orthorhombic PuBi2 (Cmcm, no. 63) was studied in r²SCAN+rVV10, where its net moment equals 0.00 μB per atom.
B20 cobalt monosilicide (P213, no. 198) was studied in r²SCAN+rVV10, where its volume equals 10.5 Å³ per atom.
Zn2TeS (R3m) was studied in derived from AMSET without the carriers' screening of phonons (r²SCAN's bands fitted to HSE06's, with spin-orbit coupling), and from the phonons' Boltzmann equation (r²SCAN+rVV10), where its peak figure of merit with electrons at 900 K for the lattice scaled from 300 K equals 0.158.
Within HSE06, orthorhombic LiMo2O4 (Imm2, no. 44) is found to have an energy of formation of -1.91 eV per atom.
tetragonal silver gallium selenide (I-42d, no. 122) (temperature: 300) was studied in Boltzmann equation in PET-MAD, on a structure that the potential relaxed and DFT didn't, where its mean lattice thermal conductivity at 300 K by the Boltzmann equation in a learned potential equals 0.944 W/(m K), its lattice thermal conductivity in its best direction at 300 K by the Boltzmann equation in a learned potential equals 0.99 W/(m K), its lattice thermal conductivity in its worst direction at 300 K by the Boltzmann equation in a learned potential equals 0.85 W/(m K), its ratio of the best direction's lattice thermal conductivity to the worst's at 300 K by the Boltzmann equation in a learned potential equals 1.16, its mean lattice thermal conductivity with one isotope of each element at 300 K by the Boltzmann equation in a learned potential equals 0.95 W/(m K) and its mean width of the phonons, as a share of their frequency, at 300 K by the Boltzmann equation in a learned potential equals 4.40 %. Measurements on it find a thermal conductivity of 1 W/(m K) (295 K).
Within r²SCAN, monoclinic BaSe2S (P21, no. 4) is found to have a shear modulus of 22 GPa and a Young's modulus of 55 GPa.
Within r²SCAN, ZnBeTe2 (P-4m2) is found to have a lattice thermal conductivity along a at 300 K by the Boltzmann equation in r2SCAN of 21.27 W/(m K), a lattice thermal conductivity along b at 300 K by the Boltzmann equation in r2SCAN of 21.27 W/(m K), a lattice thermal conductivity along c at 300 K by the Boltzmann equation in r2SCAN of 17.66 W/(m K), a free path beyond which half of the heat is carried at 300 K by the Boltzmann equation in r2SCAN of 109.0 nm, a mean lattice thermal conductivity with one isotope of each element at 300 K by the Boltzmann equation in r2SCAN of 22.00 W/(m K) and a share of the heat-carrying phonons' scattering that is by four-phonon collisions at 300 K by the Boltzmann equation in r2SCAN of 11.1 %.
a hexagonal ReRu3(10-10) slab (P63/mmc, no. 194) was studied in r²SCAN, where its work function equals 4.70 eV.
a hexagonal Sn3WO6(11-20) slab (P63, no. 173) was studied in r²SCAN+rVV10, where its surface energy equals 0.23 J/m².
Within r²SCAN+rVV10, Ba5Nb4O15 (P-3m1) is found to have a bulk modulus of 128 GPa.
α-lithium aluminate (R-3m, no. 166) (element: Li) was studied in harmonic phonons in HSE06 (as a correction to r²SCAN's), where its root-mean-square displacement of Li along one axis at 0 K by HSE06 equals 0.0847 Å and its root-mean-square displacement of Li along one axis at 298 K by HSE06 equals 0.108 Å.
Within r²SCAN, a tetragonal ditantalum boride(312) slab (I4/mcm, no. 140) is found to have a work function of 4.09 eV.